Computed values

## Sc2Ti2O7 (No. 227)
r2SCAN, of the electrons alone, at long wavelengths results
birefringence: 0.000
refractive index: 2.426

## BaZnBiAs (No. 139)
r2SCAN+rVV10, with independent particles results
film's extinction coefficient k at 193 nm: 2.06
film's refractive index n at 193 nm: 1.02

## SrPd2Zn3 (No. 191)
r2SCAN+rVV10, harmonic results
lowest optical phonon at Γ (negative if imaginary) by r2SCAN: 86 cm⁻¹
highest phonon at Γ without the LO shift by r2SCAN: 218 cm⁻¹
lowest phonon among the waves that double the cell (negative if imaginary) by r2SCAN: 64 cm⁻¹
most imaginary phonon (negative, or 0 if there is none) by r2SCAN: 0 cm⁻¹
top of the phonon spectrum by r2SCAN: 228 cm⁻¹
mean phonon frequency by r2SCAN: 127 cm⁻¹

## CaBi2O6 (P-31m)
r²SCAN results
lattice thermal conductivity in its best direction at 300 K by the Boltzmann equation in r2SCAN: 8.25 W/(m K)

## TlBiS2 (R-3m)
HSE06+D3 results
calculated band gap: 0.7 eV
measured: band gap = 0.4 eV

## Al4Bi3As (No. 215)
r2SCAN+rVV10 results
net magnetic moment: 0.0 μB per atom

## Ce2O2(CN2) (P-3m1)
r²SCAN results
density: 5.21 g/cm³
energy above competing phases: -37 meV/atom
cohesive energy: 6.68 eV/atom

## Cs2HgAsI6 (No. 225)
r2SCAN+rVV10 results
spin polarisation of the current, negative for the minority spin: 0.00 %
root-mean-square Fermi velocity: 7.47 10⁵ m/s
lowest plasma frequency of any direction: 2.73 eV
resistivity times mean free path: 51.8 10⁻¹⁶ Ω m²
resistivity times mean free path, along the best axis: 51.8 10⁻¹⁶ Ω m²
resistivity times mean free path, along the worst axis: 51.8 10⁻¹⁶ Ω m²

## Pd6Cd2B (No. 225)
r²SCAN results
bulk modulus: 157 GPa

## LiFeAs (No. 129)
r2SCAN+DMFT at 600 K with no U on the anions and a fixed double counting results
daylight transmittance of a metal's 10 nm film by DMFT: 45 %
paramagnet's gap in DMFT's optics: 0.0 eV
weight of the conductivity under 0.5 eV by DMFT, as a share of the bands': 85 %
absorption coefficient at 5000 nm by DMFT: 15.0 per μm
reflectance at 5000 nm by DMFT: 67 %
solar absorptance of a flat surface by DMFT: 54.4 %

## Ca2NiWO6 (P21/c), temperature: 300
Boltzmann equation in the hybrid HSE06 results
remark: without scattering by spins
mean lattice thermal conductivity at 300 K by the Boltzmann equation in HSE06: 4.70 W/(m K)
lattice thermal conductivity in its worst direction at 300 K by the Boltzmann equation in HSE06: 4.31 W/(m K)
ratio of the best direction's lattice thermal conductivity to the worst's at 300 K by the Boltzmann equation in HSE06: 1.18

## Ti2AlC MAX phase (P63/mmc)
r²SCAN results
shear modulus: 123 GPa
Young's modulus: 289 GPa
measured: shear modulus = 118 GPa (polycrystal, ultrasonic speeds of sound), Young's modulus = 278 GPa (MAX phase, hexagonal)

## BeP2 (C2/c)
derived from AMSET without the carriers' screening of phonons (r2SCAN's bands fitted to HSE06's, with spin-orbit coupling), and from the phonons' Boltzmann equation (r2SCAN+rVV10) results
peak figure of merit with holes at 600 K for the lattice scaled from 300 K: 0.072

## In2SbP (No. 122)
HSE06+D3 results
highest vibration at Γ, without the longitudinal shift, in HSE06: 334 cm⁻¹
share of the strongest infrared line in the strength of all, in HSE06: 36 %
strength of the strongest infrared line in HSE06: 429 km/mol per formula unit
strength per volume of all the infrared lines in HSE06: 10.53 km/mol per Å³
frequency of the strongest infrared line in HSE06: 306 cm⁻¹

## TlTeS (No. 1)
r2SCAN+rVV10 results
volume: 30 Å³ per atom

## AgHg2AlTe4 (No. 121)
HSE results
calculated least direct gap: 0.91 eV